Computed values

With r²SCAN+rVV10, we obtain for KNaSbAsF10 (P1) an E_form of -2.66 eV/atom.

With a learned potential, on slabs that it relaxed and DFT didn't, we obtain for CsCo20As6 (P-3m1) an area-weighted surface energy of the Wulff shape (MLIP-relaxed slabs, no DFT relaxation) of 1.25 J m⁻², an area fraction of the dominant facet family in the Wulff shape (MLIP-relaxed slabs, no DFT relaxation) of 65 %, a Wulff shape flatness (MLIP-relaxed slabs, no DFT relaxation) of 1, an equilibrium crystal shape (ECS) elongation from MLFF-relaxed slabs without DFT relaxation of 1.57 and a sphericity Ψ of the Wulff construction from slabs optimized with a machine-learned interatomic potential and not with DFT of 0.90.

Calculations on Zn2SiS4 (I-4) with DFT (r2SCAN) yield a V/N of 21.2 Å^3/atom.

With DFT (r2SCAN), we obtain for SrSn3F12 (P-1) an E_form of -2.96 eV/atom.

Calculations on Al2Ge5O13 (C2/c) with r²SCAN+rVV10 yield a ρ of 5.75 g/cm^3, a formation energy with respect to competing phases of 26 meV/atom and an E_coh per atom of 5.49 eV/atom.

Calculations on Cs4SnS4 (P-43n) with r²SCAN+rVV10 yield an incompressibility of 21 GPa.

Calculations on ZnAlSbTe (I212121) with r²SCAN+rVV10 yield an E_form of -0.34 eV/atom.

Calculations on a (001) slab of LiCu3Si (Cmcm) with RPBE yield an energy of nitrogen adsorption with the revised Perdew–Burke–Ernzerhof (RPBE) functional of 0.49 eV.

Calculations on Ta2WC2 (Pnma) with DFT (r2SCAN) yield an E_form of -0.49 eV/atom.

Calculations on PbO (P4/ncc) with hybrid DFT (HSE06) yield a calculated min. direct gap of 2.67 eV and a bandgap calculated with spin–orbit coupling (SOC) of 2.63 eV. In experiments on PbO (P4/nmm), the smallest direct gap is 2.84 eV (300 K, optical absorption). In experiments on PbO (phase not stated), the band gap is 2.0 eV (indirect).

With r²SCAN+rVV10, we obtain for Li3WCu3P4 (P-43m) an E_form of -0.49 eV/atom.

Calculations on Ti2Pd5 (C2/c) with DFT (r2SCAN) yield an E_form of -0.56 eV/atom.

Calculations on NaGaSi (P4/nmm) with DFT (r2SCAN) yield a V/N of 20.7 Å^3/atom.

Calculations on K2Ti2O3Se2 (C2/m) with hybrid DFT (HSE06) yield a V/N of 20.7 Å^3/atom.

With DD-RSH-CAM with spin-orbit coupling, we obtain for Sr3LaAlNb4SiO14 (P21) a calculated DD-RSH-CAM minimum direct gap minus fundamental gap of 0.08 eV.

Calculations on Mg3Pt3Ru4Ir2O24 (Immm) with DFT (r2SCAN) yield a largest atomic magnetic moment of 0.56 μB, a volume magnetization μ0M of 0.00 T and a magnetic energy difference ΔE = E_other − EFM (lowest-energy other order) of -27.7 meV per magnetic atom.

With a hydrogen-like model (on r²SCAN's band mass), we obtain for K_i in BaYScO4 (Pnma) (remark: a hydrogen-like estimate) a defect donor level below the conduction band edge of 0.02 eV and a min(ET − EV, EC − ET) for the deepest defect level of 0.02 eV.

With r²SCAN+rVV10, we obtain for PbHg6Al8Te20 (P1) a magnetization M of 0.00 μB per atom.

Calculations on In2Te5 (I4/m) with r²SCAN+rVV10 yield a shear modulus μ of 17 GPa and a Young's modulus E of 40 GPa.

With HSE06, as a correction to r²SCAN+rVV10, we obtain for a (001) slab of NiHfF7 (P2_12_12_1) an ionisation potential at the HSE06 level of 12.00 eV and a depth of the HSE06 conduction band edge below the vacuum level at the most stable surface of 8.83 eV.

With DFT (r2SCAN), we obtain for Mg3Be8Al6Ge2N16 (P-3m1) a ρ of 3.51 g/cm^3, a formation energy with respect to competing phases of 224 meV/atom and an E_coh per atom of 5.07 eV/atom.

Calculations on MnCoPtSn (P4_2/mmc) with DFT (r2SCAN) yield a shear modulus μ of 62 GPa and a Young's modulus E of 164 GPa.

With DFT (r2SCAN), we obtain for Pr2Pd2O7 (Fd-3m) (remark: 4f levels left out) a calculated min. direct gap of 1.30 eV.

Calculations on a (10-2) slab of GaAl3Te6 (P1) with r²SCAN+rVV10 yield a surface formation energy of 0.49 J m⁻².

Calculations on a (210) slab of double perovskite Ba2MgMoO6 with DFT (r2SCAN) yield a surface formation energy of 1.18 J m⁻².

Calculations on CaBe2N2 (P4/mbm) with r²SCAN, harmonic yield a min ω_opt(Γ) (r2SCAN, < 0 if imaginary) of 75 cm⁻¹, a maximum Γ-point phonon frequency ω_max (r²SCAN, no non-analytic term correction) of 1122 cm⁻¹, a lowest r2SCAN vibrational frequency among modes that double the unit cell (negative for an imaginary mode) of 30 cm⁻¹, a r2SCAN most negative phonon frequency (0 if no imaginary modes) of 0 cm⁻¹, a r²SCAN maximum phonon frequency ω_max of 1188 cm⁻¹ and a ⟨ωph⟩ (r2SCAN) of 530 cm⁻¹.

Calculations on Pt4Ge3 (I-43d) with DFT (r2SCAN) yield a magnetization M of 0.00 μB per atom.

Calculations on Re2O5 (C2/c) (no spin) with DFT (r2SCAN) yield a ρ of 9.66 g/cm^3, an E_coh per atom of 5.84 eV/atom and a density of states at the Fermi energy of 0.244 per eV per atom. When Re2O5 (tetragonal) is measured, the density is 7 g/cm³.

Calculations on Li2Mg5In2O9 (C2/m) with G0W0 from r²SCAN, before the exciton yield a calculated fundamental gap from G0W0 without electron–hole interaction of 5.64 eV.

With r²SCAN+U+rVV10, we obtain for the (111) surface of Cu(NO3)2 (Fdd2) (remark: may be polar) a surface formation energy of 0.31 J m⁻².

Calculations on Sr2Ta2O7 (Fd-3m) with hybrid DFT (HSE06) yield a calculated bandgap energy of 3.08 eV. When Sr2Ta2O7 (Cmcm) is measured, the band gap is 4.6 eV (powder).

Calculations on NaPb2BiSe2S2 (R-3m) with r²SCAN+rVV10 yield a magnetization M of 0.00 μB per atom.